Calculated properties

1. beta-lithium gallium oxide: GGA-PBE calculated band gap 3.19 eV [measured: band gap 5.6 eV (powder, optical band gap)]
2. cubic cadmium scandium sulfide CdSc$_2$S$_4$ in Fd$\bar{3}$m, no. 227: PBE0 calculated band gap 2.65 eV [measured: optical gap 2.3 eV (spinel, optical absorption)]
3. CsCl-type CsI in Pm-3m, on the r2SCAN+rVV10 structure: QSGW with the vertex calculated band gap 6.33 eV [measured: band gap 6.2 eV]
4. LiCuVO4 in Imma: B3LYP calculated band gap 3.60 eV [measured: optical gap 2.15 eV (single crystal, along b, ellipsometry on cooling)]
5. villiaumite (sodium fluoride), at the r²SCAN equilibrium geometry: evGW0 calculated band gap 12.44 eV [measured: optical gap 10.71 eV]
6. monoclinic Cr$_2$K$_3$P$_3$S$_{12}$ in P2$_1$/c, no. 14: vdW-DF-cx (remark: it relaxed far from the starting structure) calculated band gap 1.52 eV
7. orthorhombic CoGa$_2$O$_4$ (cobalt gallate) in Imma, no. 74, using the r2SCAN+U-optimized structure: mBJ calculated band gap 2.53 eV [measured: CoGa2O4 (spinel, Fd-3m): optical gap 3.55 eV (single crystal, pseudo-direct, optical absorption)]
8. B1 lead(II) telluride: HSE06 hybrid DFT calculated band gap 1.19 eV [measured: band gap 0.31 eV (cubic, 298 K)]
9. hexagonal calcium tantalum oxide CaTa$_4$O$_{11}$ in P6$_3$22, no. 182: HSE06+D3 calculated band gap 5.23 eV [measured: band gap 4.5 eV (optical transmission)]
10. half-Heusler ZrNiSn in F-43m: DFT-LDA calculated band gap 0.53 eV [measured: band gap 0.66 eV (half-Heusler, single crystal, ARPES)]
11. karrooite (MgTi2O5) in Cmcm, on the r2SCAN structure: LAK calculated band gap 3.42 eV [measured: band gap 3.4 eV (pseudobrookite)]
12. monoclinic barium gallium selenide Ba$_2$GaSe$_4$ in P2$_1$/c, no. 14, structure relaxed with r2SCAN+rVV10: G0W0 from HSE06 calculated band gap 2.71 eV [measured: band gap 1.63 eV (UV/vis/NIR diffuse reflectance)]
13. CuSCN in Pbca, on the r2SCAN structure: HSE06 with spin-orbit coupling calculated band gap 3.66 eV [measured: CuSCN (phase not stated): band gap 3.4 eV (p-type)]
14. alpha-tin(II) selenide in Pnma, no. 62, structure relaxed with r2SCAN+rVV10: G0W0 from r2SCAN calculated band gap 1.28 eV [measured: band gap 0.88 eV (B29)]
15. Rb2ZrF6 in P-3m1: revTPSS calculated band gap 7.16 eV
16. chalcopyrite FeAgSe$_2$: PBE0 calculated band gap 2.41 eV [measured: band gap 0.23 eV (chalcopyrite)]
17. hexagonal Ga$_3$Ce$_3$Ge$_2$O$_{10}$S$_3$ in P$\bar{6}$2c, no. 190: r2SCANh calculated band gap 2.40 eV
18. monoclinic cesium cadmium indium telluride CsCdInTe$_3$ in C2/c, no. 15, structure relaxed with r2SCAN+rVV10: HSE06 hybrid DFT calculated band gap 2.09 eV [measured: band gap 1.78 eV (monoclinic)]
19. SrMg3SiN4 in I41/a, on the r2SCAN structure: DD-RSH-CAM with spin-orbit coupling calculated band gap 4.41 eV [measured: optical gap 3.9 eV (tetragonal, UCr4C4-type)]
20. orthorhombic IrSe$_2$ (iridium diselenide) in Pnma, no. 62, at the r²SCAN equilibrium geometry: HSE06 hybrid DFT calculated band gap 0.68 eV [measured: optical gap 1.0 eV (orthorhombic, polycrystal, p-type, approximate value)]
21. CrSb2 in Pnnm: rev-vdW-DF2 calculated band gap 0.00 eV [measured: band gap 0.16 eV (300 to 550 K, thermal gap, resistivity versus temperature)]
22. Dy2O3 in Ia-3, on the r2SCAN structure: r2SCAN+U, with Dy³⁺ and U = 5 eV calculated band gap 4.28 eV [measured: band gap 5.0 eV]
23. livingstonite HgSb$_4$S$_8$: r2SCAN0 calculated band gap 3.15 eV [measured: band gap 1.6 eV (295 K, p-type)]
24. monoclinic Ag$_3$VO$_4$ (silver orthovanadate) in C2/c, no. 15, at the r²SCAN equilibrium geometry: r2SCAN with spin-orbit coupling calculated band gap 1.15 eV